First-principles data

BaCd2Ge2 in Fmmm / BEEF-vdW / cell volume per atom 26.7 A^3/atom; vs experiment: BaCd2Ge2 (I4/mmm): volume = 25.03 Å³/atom (298 K, diffraction)
La2IrTe in R-3m / DFT (PBEsol) / ΔE_f -1.09 eV atom⁻¹